Benchmark for Mn6Ni16Si7 (Fm-3m)

Volume: expt.: 11.96 Å³/atom (diffraction) | calculated: DFT (r2SCAN) 11.61 Å³/atom; r2SCAN+rVV10 11.47 Å³/atom; DFT-PBE 11.69 Å³/atom
Young's modulus: expt.: 220 GPa (polycrystal, Berkovich nanoindentation) | calculated: DFT (r2SCAN) 238 GPa
Lattice constant a: expt.: 11.15 Å (Mg6Cu16Si7-type cubic G-phase, 298 K, neutron powder diffraction); 11.124 Å (Mg6Cu16Si7-type cubic G-phase, 100 K, neutron powder diffraction); 11.154 Å (Th6Mn23 type (G phase)) | calculated: DFT-PBE 11.07 Å